Q: What does revPBE+D3(BJ) give for the (10-10) surface plane of GaSe [P6$_{3}$/mmc, No. 194] (16.3 Å thick) (remark: doubtful: it includes the strain energy of another functional's geometry)?
A: The surface energy is 0.71 J/m².

Task: estimate the r2SCAN meta-GGA result for hexagonal FeGe (remark: doubtful: it includes the strain energy of another functional's geometry).
Answer: ΔE$_{f}$ 0.02 eV per atom

Task: estimate the HSE06 hybrid DFT result for ordered Mg$_{0.75}$Zn$_{0.25}$O [P2/m, No. 10].
Answer: theoretical largest energy gap near the Fermi level 4.755 eV and theoretical gap between the highest occupied and lowest unoccupied levels 4.755 eV

Task: estimate the optB88-vdW result for the (110) surface of HgTe [F-43m] (7.1 Å film).
Answer: electron affinity χ 4.13 eV
In experiments on HgTe (F-43m), the electron affinity is 5.5 eV.

Q: What does DFT (PBEsol) give for YPb$_{2}$VO$_{6}$ [Amm2, No. 38]?
A: The cell volume per atom is 15.3 Å^3/atom.

Task: estimate the DFT (PBEsol) result for a neutral Cd vacancy in defect chalcopyrite CdGa2Se4 [I-4] (35-atom cell).
Answer: average outward displacement of the defect's nearest neighbors -0.330 Å and maximum host-atom displacement Δr$_{max}$ 0.365 Å

Q: What does MACE-MPA-0 (machine-learned potential) give for ordered Ta$_{0.5}$Nb$_{0.5}$C [R-3m, No. 166]?
A: The cell volume per atom is 11.3 Å^3/atom.

Task: estimate the DFT-LDA result for Ti$_{2}$CN [R-3m, No. 166].
Answer: cell volume per atom 9.4 Å^3/atom

Task: estimate the DFT (PBEsol) result for the (100) surface plane of PdF$_{4}$ [I4$_{1}$md, No. 109] (6.6 Å thick).
Answer: electron affinity χ 8.74 eV

Q: What does HSE06@PBE give for a nitrogen atom occupying an oxygen lattice site (NO) (site 1 of 3) in HfGe$_{3}$O$_{8}$ [Cmmm, No. 65] (12.5% N-doped)?
A: The theoretical largest energy gap near the Fermi level is 3.418 eV, the theoretical gap between the highest occupied and lowest unoccupied levels is 3.418 eV, the total magnetization of the cell is 1 μB and the max. atomic spin moment m$_{s}$ is 0.324 μB.

Q: What does DFT (PBE) give for GeSb$_{2}$Te$_{4}$ [R-3m, No. 166]?
A: The density of states within about 0.4 eV of the Fermi energy is 0.449 states/eV per atom.

Task: estimate the DFT (PBE) result for In substituting for Hg in Cu3HgC [R-3m] (1 in 7).
Answer: length of lattice vector a 5.672 Å, unit cell dimension c 6.963 Å, average nearest-neighbor distance at the 12-coordinate dopant site 2.847 Å and ΔV$_{atom}$/V$_{atom}$ 0.390 %

Q: What does PET-OMAD-S (machine-learned potential) give for Hf$_{3}$Ti$_{3}$Mo$_{2}$N$_{4}$ [C2, No. 5]?
A: The cell volume per atom is 13.3 Å^3/atom.

Q: What does DFT (PBE) give for zinc-blende HgSe?
A: The length of lattice vector a is 6.264 Å, the ρ$_{calc}$ is 7.553 g/cm3, the mean NN distance is 2.713 Å and the average distance from Se to its 4 nearest neighbors is 2.713 Å.
In the lab, it shows a = 6.08 Å and a density of 8.24 g/cm³ (zincblende, calculated from unit cell).

Task: estimate the DFT (PBEsol) result for the (100) surface plane of TaWMo [Fmm2, No. 42] (7.9 Å thick).
Answer: vacuum work function 4.17 eV

Q: What does r2SCAN+D3(BJ) give for BiTeCl [P6$_{3}$mc, No. 186] (remark: doubtful: it includes the strain energy of another functional's geometry)?
A: The ΔE$_{f}$ is -0.70 eV per atom.
As measured, it has a formation enthalpy of -165 kJ/mol (give or take 0.023, at 298 K, from vapour pressures).

Q: What does MACE-MPA-0+D3(BJ) (machine-learned potential) give for a neutral missing sulfur atom (VS) (site 4 of 7) in ordered MoSe$_{0.25}$S$_{1.75}$ [Cm, No. 8] (24-atom cell, chemical potentials of the pure elements)?
A: The defect formation energy is 3.11 eV.

Q: What does PBE+D3(BJ) give for the (010) surface of BiSeI [Pnma] (8.4 Å film)?
A: The valence band maximum below the vacuum level is 5.74 eV.
Experiment gives BiSeI (Pnma) an ionisation energy of 6.3 eV (approximate, BiOI contamination on sample surface).

Q: What does DFT (PBEsol) give for AuIn$_{4}$ [Ccce, No. 68]?
A: The ΔE$_{f}$ is -0.12 eV per atom.

Task: estimate the DFT (PBEsol) result for the (001) surface plane of NbW$_{2}$ [I4/mmm, No. 139] (4.8 Å thick).
Answer: density of states within about 0.2 eV of the Fermi energy 2.045 states/eV per atom

Q: What does DFT-LDA give for In2Al2As3Sb [Pmm2]?
A: The cell volume per atom is 26.3 Å^3/atom.

Q: What does DFT (PBEsol) give for the (0001) surface plane of rhombohedral V$_{2}$O$_{3}$ (4.7 Å thick)?
A: The surface energy is 1.84 J/m².

Q: What does DFT (PBEsol) give for a (110) thin film of CoSi$_{2}$ (roughly 9 Å in thickness, outermost Si sites occupied by V)?
A: The mean NN distance is 2.292 Å, the thickness t measured between outermost atomic centres is 7.773 Å and the nearest-neighbour distance from a substitution site to the rest of the slab is 2.293 Å.

Q: What does r2SCAN meta-GGA give for the (110) surface of vacancy-ordered double perovskite Cs2WCl6 [Fm-3m] (7.2 Å film)?
A: The surface energy is 0.13 J/m².

Task: estimate the rev-vdW-DF2 result for N substituting for O (site 5 of 5) in TiSiO4 [C2] (12.5% N).
Answer: total magnetization of the cell 1 μB and max. atomic spin moment m$_{s}$ 0.518 μB

Task: estimate the DFT (PBEsol) result for the (001) surface of PtAs2 [C2/m] (22.1 Å film).
Answer: vacuum work function 4.73 eV

Q: What does DFT (PBE) give for WSiGe [Pmmn]?
A: The length of lattice vector a is 3.282 Å, the lattice parameter b is 8.068 Å and the unit cell dimension c is 6.592 Å.

Task: estimate the rigid-ion Morse (force field) result for MgZnSiO4 [C2/m].
Answer: cell volume per atom 10.6 Å^3/atom

Q: What does RPBE give for the (110) surface plane of MoFeCuMg [P4mm, No. 99] (5.6 Å thick)?
A: The density of states within about 0.2 eV of the Fermi energy is 1.089 states/eV per atom, the spin polarization around the Fermi energy is -22.75 % and the max. atomic spin moment m$_{s}$ is 2.678 μB.

Q: What does SevenNet-0 (machine-learned potential) give for CaSc2CO2 [I4/mmm]?
A: The bulk modulus K is 116 GPa.

Q: What does PBE+D3(BJ) give for a 2D form of BiSbSeTe$_{2}$ [R3m, No. 160] (1 layer thick)?
A: The mean NN distance is 2.970 Å, the thickness t measured between outermost atomic centres is 7.358 Å and the length of lattice vector a is 4.213 Å.

Task: estimate the PBE0@PBE result for the (10-10) surface plane of MgS [P6$_{3}$mc, No. 186] (3.5 Å thick).
Answer: theoretical energy gap 5.28 eV